Computed values

GW (G0W0@PBE) predicts that alpha-NaOH has a theoretical minimum direct energy gap of 5.879 eV.
r²SCAN gives AlN [Fm-3m] a volume of 8 Å3/atom. In the lab, AlN (P63mc) shows a volume of 10.43 Å³/atom (diffraction).
PBE+D3(BJ) gives Sn$_{3}$GeSi$_{2}$N$_{8}$ [Pm, monoclinic] a theoretical minimum direct energy gap of 1.457 eV.
PBE predicts that Cd$_{4}$SSe$_{2}$Te [Cm, monoclinic] has a unit-cell edge length a of 14.57 Å, a unit-cell edge length b of 4.401 Å, a lattice parameter c of 7.612 Å, a crystallographic density D$_{x}$ of 5.303 g cm⁻³, a mean nearest-neighbour distance of 2.644 Å and a conventional-cell β of 100.2 degrees.
MACE-MPA-0+D3(BJ) (machine-learned potential) gives anti-K2NiF4-type Sr$_{4}$Sb$_{2}$O an elastic stiffness c44 of 22.85 GPa, a Poisson's ratio (Hill) of 0.232, a polycrystalline longitudinal sound velocity of 4.132 km s⁻¹, a polycrystalline transverse sound velocity of 2.440 km s⁻¹ and a Debye temperature Θ$_{D}$ from the average sound velocity of 259.6 K.
SevenNet-0+D3(BJ) (machine-learned potential) gives HfSn$_{3}$O$_{8}$ [C222, orthorhombic] (-2.25% (001) biaxial strain) a volume of 14 Å3/atom.
SevenNet-0+D3(BJ) (machine-learned potential) gives Li2BaMgP2O8 [P-3m1] a volume of 12 Å3/atom.
PET-OMat-S (machine-learned potential) predicts that PdAs$_{2}$O$_{6}$ [P$\bar{3}$1m, trigonal] (with the lattice vectors of NiAs$_{2}$O$_{6}$) has a bulk modulus K of 206 GPa.
r²SCAN+rVV10 gives Ba2TiSnO6 [Fm-3m] a theoretical E$_{g}$ of 3.4 eV.
PBE gives Mn$_{4}$CoB$_{2}$P [I4/mcm, tetragonal] a unit-cell edge length a of 5.484 Å and a lattice parameter c of 10.43 Å.
LDA predicts that TiSi$_{7}$C$_{8}$ [P3m1, trigonal] (-1.5% (0001) biaxial strain) has an electron band mass of 1.35 m_0.
PBEsol gives EuGe2-type CaSi2 [P-3m1] (-2.25% biaxial strain in the (11-20) plane) (remark: without LO-TO splitting) a maximum zone-center phonon frequency (no LO-TO splitting) of 458 1/cm. Measurements on unstrained CaSi2 (layered Zintl phase, R-3m) find a highest zone-centre phonon of 415 cm⁻¹ (powder, Raman spectroscopy).
HSE03 gives a two-dimensional structure of SnSSe a theoretical E$_{g}$ of 1.5 eV.
AM05 gives PtNiSi2 [Pmn21] (-0.8% biaxial strain in the (100) plane) a D(E) averaged from about 0.2 eV below to about 0.2 eV above E$_{F}$ of 0.277 states/eV per atom.
SevenNet-0 (machine-learned potential) gives SnIn2Te4 [R-3m] (remark: doubtful: it includes the strain energy of another functional's geometry) a formation enthalpy of -0.3 eV per atom.
PBEsol predicts that RuMo$_{3}$Si$_{8}$ [Cmmm, orthorhombic] has a unit-cell edge length a of 6.838 Å, a unit-cell edge length b of 14.81 Å, a lattice parameter c of 3.537 Å, a crystallographic density D$_{x}$ of 5.690 g cm⁻³, a mean nearest-neighbour distance of 2.481 Å and a minimum first-shell distance around Si of 2.454 Å.